Simulation summary

CsK$_2$OsO$_4$ in I-4m2 / r2SCAN / theoretical E$_g$ 0.4 eV
CaBeB$_2$O$_5$ in P2$_1$/c / GW (G0W0@r2SCAN) / theoretical E$_g$ 9.1 eV
Tl3Cd2SbO6 in C2/m / HSE06 / theoretical E$_g$ 1.4 eV
Bi3SbS6 in P21/m / HSE06 / theoretical E$_g$ 1.5 eV
Mg$_2$Sc$_3$CrS$_8$ in R-3m / HSE06 / theoretical E$_g$ 2.6 eV
Li$_2$Cr$_3$WO$_8$ in Cc / HSE06 / theoretical E$_g$ 1.4 eV
NaTl$_5$Br$_6$ in C2/m / HSE06 / theoretical E$_g$ 3.0 eV
Mn(NH3)2Cl2 in C2/m / HSE06 / theoretical E$_g$ 4.8 eV
C$_{14}$H$_{12}$Br$_4$ in P-1 / HSE06 / theoretical E$_g$ 3.1 eV
Tl$_2$PbPuS$_4$ in P2/m / HSE06 / theoretical E$_g$ 0.5 eV
PbNi(SO4)2 in C2/m / HSE06 / theoretical E$_g$ 5.5 eV
NH$_4$Fe(HCO$_2$)Cl$_2$ in C2/c / HSE06 / theoretical E$_g$ 3.7 eV
Pd$_2$CuAu in R3m / HSE06 / theoretical E$_g$ 0.0 eV
Cs$_2$AmCl$_4$ in I4/mmm / r2SCAN+rVV10 / theoretical E$_g$ 0.8 eV
TiTa3C2As2 in P3m1 / r2SCAN / theoretical E$_g$ 0.0 eV
ZnIrTaO$_6$ in P4$_2$nm / HSE06 / theoretical E$_g$ 1.5 eV
RbEuGaTe3 in Cmcm / HSE06 / theoretical E$_g$ 0.5 eV
Ti$_4$GaSbN$_2$ in P-6m2 / r2SCAN / theoretical E$_g$ 0.0 eV
LuSI in Pmmn / HSE06 / theoretical E$_g$ 3.4 eV
BaMgPdAl in R3m / r2SCAN / theoretical E$_g$ 0.0 eV
Na$_4$MgGe$_2$Se$_6$ in C2 / HSE06 / theoretical E$_g$ 2.9 eV; vs measured: band gap = 2.53 eV (UV-vis-NIR diffuse reflectance)
Fe2CoP in I-4 / HSE06 / theoretical E$_g$ 0.0 eV
Nd3Cu3Sb4 in I-43d / HSE06 (remark: 4f levels left out) / theoretical E$_g$ 0.5 eV
W$_3$Te$_2$Se$_4$ in P3m1 / HSE06 / theoretical E$_g$ 1.1 eV
Rb2Na3ReO6 in C2/m / HSE06 / theoretical E$_g$ 3.5 eV
Y$_2$PdAgGa$_4$ in Amm2 / r2SCAN / theoretical E$_g$ 0.0 eV
Fe$_2$ZnC in R3m / r2SCAN / theoretical E$_g$ 0.0 eV
BaNpMoO$_6$ in P312 / HSE06 / theoretical E$_g$ 2.4 eV
LiTlInF$_6$ in P312 / HSE06 / theoretical E$_g$ 1.0 eV
CsCuAlF$_6$ in Imma / HSE06 / theoretical E$_g$ 4.7 eV
CsPt$_4$O$_8$ in R-3m / r2SCAN / theoretical E$_g$ 0.0 eV
BPBr6 in Pnma / HSE06 / theoretical E$_g$ 3.9 eV